Simulation summary

| Formula | Space group | Functional | Result | measured |
|---|---|---|---|---|
| ScAlO3 | No. 160 | vdW-DF2 | volume per atom 11.1 Å^3/atom | ScAlO3 (Pnma): volume = 9.30 Å³/atom (diffraction) |
| TaNbCSi | No. 160 | PET-OMat-S (machine-learned potential) | lowest optical phonon frequency at Γ (imaginary shown as negative) 142.7 cm⁻¹ | - |